DFT results

Formula	Space group	Method	Remark	Formation enthalpy [eV atom⁻¹]	lab value
Al2GaP2As	Imm2, no. 44	WC	-	-0.50	-
Y6Cu2ZnAg3	I4mm, no. 107	r²SCAN	-	-0.31	-
ScRh4Ga3	Pmmm, no. 47	WC	doubtful: it includes the strain energy of another functional's geometry	-0.81	-
Zr2FeRh	P4/mmm	PBEsol	-	-0.52	-
Al5PAs4	R-3m, no. 166	PBEsol	-	-0.26	-
VSi2	Pnma, no. 62	r²SCAN	-	-0.31	VSi2 (P6422): formation enthalpy -112.4 kJ/mol (powder, high-temperature calorimetry)
Cs2AuBi	Cmcm	r²SCAN	-	-0.56	-
C18H15BrF3NO	P1, no. 1	SevenNet-l3i5+D3(BJ) (machine-learned potential)	-	-0.29	-
USnO4	I41/amd, no. 141	SevenNet-l3i5 (machine-learned potential)	-	-2.29	-
LiRuPb2O6	I4/m, no. 87	rMS-RPBEl	doubtful: it includes the strain energy of another functional's geometry	-0.91	-
AuSn	P21/m	r²SCAN	-	-0.10	AuSn (Δ, P63/mmc): formation enthalpy -30.45 kJ/mol (273 K)
MgZn4O5	Immm, no. 71	BEEF-vdW	doubtful: it includes the strain energy of another functional's geometry	-1.61	-
Sc4Co2NiZn	R-3m, no. 166	MACE-MPA-0 (machine-learned potential)	-	-0.38	-
Ba2SrTi3O9	Cm, no. 8	SevenNet-0 (machine-learned potential)	-	-3.15	-
CaRuFeP2	I-4m2, no. 119	LDA	-	-0.99	-
RbCuAg2Se2	C2/m	PBEsol	-	-0.37	-
Sr2PbO4	I4/mmm, no. 139	vdW-DF-C09	-	-2.21	Sr2PbO4 (Pbam): formation enthalpy -1565 kJ/mol (powder, 298.15 K, isoperibol solution calorimetry in 6M HCl)
Pd2Pt2Al	I4/mmm, no. 139	PBEsol	-	-0.45	-
Ir4AuSn5	P4/mmm	BEEF-vdW	doubtful: it includes the strain energy of another functional's geometry	0.10	-
HfTaCoSi2	I-4m2, no. 119	HSE06	doubtful: it includes the strain energy of another functional's geometry	-0.12	-
Ni6Au2Sn4BiSb	P1, no. 1	HSE06	doubtful: it includes the strain energy of another functional's geometry	-0.16	-
Ba2Sr4TiO8	I4/mmm, no. 139	LAK	-	-3.02	-
NbPt4SSe9	P3m1	r2SCAN+rVV10	-	-0.56	-
SrMnTeO6	P312, no. 149	r²SCAN	-	-2.05	-